Computed values

formula; symmetry; case; theory; mean atomic volume [Å3/atom]; experimental value
TaRh2Zn; P4/mmm; -; HISS; 14.6; -
Ca4La2AlInO2; I4/mmm; -; HSE06; 24.0; -
Pt2Rh3Al5; P4/mmm; -; PBEsol; 13.6; -
Na4BaSb2; R-3m; -; PET-OMat-S+D3(BJ) (machine-learned potential); 30.3; -
TiTa4; R-3m; -2.4% biaxial strain in the (0001) plane; EAM (force field); 17.5; -
dipalladium silicide (Pd2Si); P-62m; -; AM05; 13.8; volume 13.94 Å³/atom (diffraction)
Hf5GaN4; I4/m; at 6 GPa; HSE06; 12.8; -
Ba2Cd2As2O; I4/mmm; -; PBEsol; 25.0; -
Ba2PbS3; P-3m1; -; PBEsol; 29.8; -
SrYAu2Ga2; P-3m1; -; HSE06; 23.1; -
AgSn2Te3; Immm; +1% uniaxial strain along [010]; rMS-RPBEl; 29.0; -
BePbSb2; I-42d; +1% biaxial strain in the (100) plane; r2SCAN+D3(BJ); 29.2; -
Cu2ZnZrSe4; I-42m; -; LDA; 22.0; -
BaLa2SnO6; R3; +1.5% uniaxial strain along [0001]; PET-MAD-S 1.6 (machine-learned potential); 17.0; -
Mg2SO; Cmmm; -; PET-OMAD-S+D3(BJ) (machine-learned potential); 16.8; -
ScZrSnC; P-3m1; -; PET-OMat-S (machine-learned potential); 18.3; -
zinc-blende magnesium selenide; -; -1.5% biaxial strain in the (110) plane; PBEsol; 25.8; -
ZrCo2P2; P-3m1; at 4.5 GPa; MACE-MPA-0 (machine-learned potential); 13.7; -
Ba4N2HI; R-3m; +0.75% uniaxial strain along [0001]; PET-MAD-S 1.6 (machine-learned potential); 27.9; -
corundum-type gallia; -; -; LDA; 9.7; Ga2O3 (C2/m): volume 10.44 Å³/atom (273 K, diffraction)
RhNiCu2; Pmm2; -; r2SCAN; 12.0; -
CaRh3Ga2; P6/mmm; -; PET-OMAD-S (machine-learned potential); 16.7; -
MgZn2O3; P3m1; at 20 GPa; r2SCAN; 10.6; -
Ca2N2H; C2/c; -; PBEsol; 14.4; -
Zn4SeS2Te; Cm; +3.6% uniaxial strain along [100]; r2SCAN; 22.8; -
TaV3Ga2C2; P3m1; -; r2SCAN; 12.4; -
NaCuC2; P4/mmm; -; HSE06; 17.8; -
Hf4RuAlC2; P-6m2; -; r2SCAN+SOC; 15.8; -
NbV3Pt6Zn2; I4mm; -; PBEsol; 14.2; -
ordered GaSb0.75As0.25; R3m; -; PET-OMAD-S (machine-learned potential); 27.0; -
D03 Mg3Nd; -; -; HSE06; 27.2; volume 25.23 Å³/atom (diffraction)
ordered Mg0.25Hg0.75S; C2/m; -; SevenNet-l3i5 (machine-learned potential); 22.5; -